Formula, Symmetry, Case, Theory, Cell volume per atom [A^3/atom], measured
CoAgCu, No. 156, -, optB88-vdW, 13.7, -
Ni4MnVO8, No. 44, -, PBE+U, 10.6, -
hcp Co, P63/mmc, -, WC, 10.3, volume = 11.08 Å³/atom (diffraction)
SnSi5C3Ge3, No. 156, -, GFN1-xTB (tight binding), 17.2, -
CaPbZr2O6, No. 38, -, SevenNet-0 (machine-learned potential), 14.5, -
niobium iron antimonide, No. 216, under uniaxial strain of +4.5% in the [001] direction, DFT (PBEsol), 17.5, -
Zn2GaAl3O8, No. 8, "biaxial ε∥ = +0.8%, (100) plane", SevenNet-0 (machine-learned potential), 10.4, -
Hf3NbC4, Pm-3m, at 4 GPa, DFT (PBE), 12.0, -